PET-OMat-S+D3(BJ) (machine-learned potential) run on Cd2Ti2P3Cl3 [C2/m], external pressure of 1.5 GPa finished: volume = 20 Å³/atom
PBEsol run on Co3NiSi8 [Pm-3m], external pressure of 4 GPa finished: volume = 12 Å³/atom
PBEsol run on Ti6AlSiC4 [P-6m2], biaxially strained by +2% in the (0001) plane finished: volume = 12 Å³/atom
PET-OMAD-S (machine-learned potential) run on NaTl-type LiCd [Fd-3m] finished: volume = 18 Å³/atom
PBE run on SmNi6Sn6 [P6/mmm] finished: volume = 17 Å³/atom
MACE-MPA-0 (machine-learned potential) run on InGaAl2P4 [P3m1], P3m1 configuration, 20% heteroatomic pairs finished: volume = 22 Å³/atom
rev-vdW-DF2 run on Ge4SSe3 [Cc] finished: volume = 23 Å³/atom
MACE-MPA-0 (machine-learned potential) run on Hf2NbTi5Si8 [Pmm2] finished: volume = 16 Å³/atom
PBE run on AlN [F-43m], +0.8% biaxial strain in the (110) plane finished: volume = 11 Å³/atom [measured: unstrained AlN (P63mc): volume 10.43 Å³/atom (diffraction)]
PET-OMat-S (machine-learned potential) run on bismuth manganite [R3] (remark: not the ground state) finished: volume = 13 Å³/atom
PBEsol run on Pt2Ni2SiGe3 [Pm], uniaxially strained by -0.5% along [001] finished: volume = 14 Å³/atom
PBEsol run on Ge2ZrHfO6 [Pmm2] finished: volume = 14 Å³/atom
rigid-ion Morse (force field) run on columbite-type tin dioxide finished: volume = 12 Å³/atom [measured: SnO2 (P42/mnm): volume 11.97 Å³/atom (diffraction)]
optB88-vdW run on magnesium titanate [C2/c] finished: volume = 13 Å³/atom [measured: MgTiO3 (R-3): volume 10.26 Å³/atom (diffraction)]
PBE+U run on EuSrAl2O5 [P4/mmm] finished: volume = 12 Å³/atom
EAM (force field) run on NiCo5Pd2 [P3m1], biaxially strained by -3% in the (0001) plane finished: volume = 12 Å³/atom